First-principles data

Crystal	Symmetry	System	observed	Functional	Volume per atom [Å³/atom]
NbO₄Rb₃	I4̄2m, #121	+4.5% (100) biaxial strain	-	SevenNet-l3i5+D3(BJ) (machine-learned potential)	25
Fe5Al3	Im-3m	-	-	MEAM (force field)	12
1T'-tantalum ditelluride	-	at 6 gigapascals	TaTe2 (C2/m) at ambient pressure: volume 26.32 Å³/atom (diffraction)	rev-vdW-DF2	24
NiPSbZr₂	P6₃/mmc, #194	-	-	MACE-MPA-0 (machine-learned potential)	18
GeIrNb	P4̄2m, #111	-	GeIrNb (Pnma): volume 15.52 Å³/atom (diffraction)	PBEsol	18
F₆GaNiTl	P312, #149	-	-	CHGNet 0.3.0 (machine-learned potential)	17
Ga6AlInAs7Sb	Cm	-1.5% uniaxial strain along [001]	-	r2SCAN	24
CSe₄Y₅	I4/m, #87	-	-	r2SCAN	23
Ta4AuHgC2	P-6m2	-	-	r2SCAN	15
Co5NiO8	R3m	-	-	PBE+U	10
MoTaV₄	Cmmm, #65	-	-	HSE06	14
ordered CuInSe₁.₇₅S₀.₂₅	Imm2, #44	uniaxially strained by -1.2% along [010]	-	PBEsol	24